DFT results

Compound & Space group & Case & Functional & Volume [Å³/atom] & experiment \\
\hline
Li8PtO6 & R-3 & at 2.5 GPa & PET-OMat-S (machine-learned potential) & 8.5 & - \\
rhombohedral LuAgPF & No. 160 & - & PBE+D3(BJ) & 16.4 & - \\
WC-type NbN & No. 187 & +0.5% strain applied along the [0001] axis & DFT (r2SCAN) & 10.9 & unstrained NbN (P-6m2): volume 10.44 Å³/atom (diffraction) \\
K3LiO2 & Pn-3m & at 16 GPa & PET-OMat-S (machine-learned potential) & 15.2 & - \\